* InGaO3 [No. 36], -0.75% [100] uniaxial strain: r2SCAN+D3(BJ) mean atomic volume 12.3 Å^3/atom [experiment: unstrained InGaO3 (P63/mmc): volume = 11.42 Å³/atom (diffraction)]
* CdMnTe2 [Pmm2]: r²SCAN (remark: not the ground state) mean atomic volume 33.7 Å^3/atom
* YIn2Te2S2 [Cm]: PET-OMAD-S (machine-learned potential) mean atomic volume 27.4 Å^3/atom
* TaNbSn [No. 107]: SOGGA mean atomic volume 18.5 Å^3/atom
* Pt3STe3Se2 [No. 146]: optB88-vdW mean atomic volume 23.5 Å^3/atom
* ordered Ba0.5Sr0.5ZnSi0.5Sn0.5 [No. 156]: r2SCAN+SOC mean atomic volume 27.7 Å^3/atom
* NiAgIn4 [P4/mmm]: r²SCAN mean atomic volume 21.6 Å^3/atom
* AuF3 [No. 166]: HSE mean atomic volume 17.7 Å^3/atom
* InGa2PAs2 [No. 119]: optB88-vdW mean atomic volume 24.5 Å^3/atom
* ilmenite-type CaPbO3 [R-3]: MACE-MPA-0+D3(BJ) (machine-learned potential) mean atomic volume 14.5 Å^3/atom
* PbSi4C [No. 44]: HISS mean atomic volume 18.8 Å^3/atom
* wurtzite AlP, (0001)-plane biaxial strain: +0.8%: GFN1-xTB (tight binding) mean atomic volume 21.8 Å^3/atom
* SrHg2 [No. 65]: PET-OMAD-S (machine-learned potential) (remark: doubtful: the cell's symmetry or starting geometry may have kept it from a lower structure) mean atomic volume 27.3 Å^3/atom [experiment: SrHg2 (P6/mmm): volume = 27.13 Å³/atom (diffraction)]
* Li4SO3H4 [No. 6]: PBE0 mean atomic volume 9.6 Å^3/atom
* AgC2N3 [No. 62], -2% [001] uniaxial strain: r²SCAN mean atomic volume 14.6 Å^3/atom [experiment: unstrained AgC2N3 (Pnma): volume = 14.53 Å³/atom (diffraction)]
* Zn2SiO4 [No. 164]: r²SCAN mean atomic volume 10.6 Å^3/atom [experiment: Zn2SiO4 (R-3): volume = 12.52 Å³/atom (diffraction)]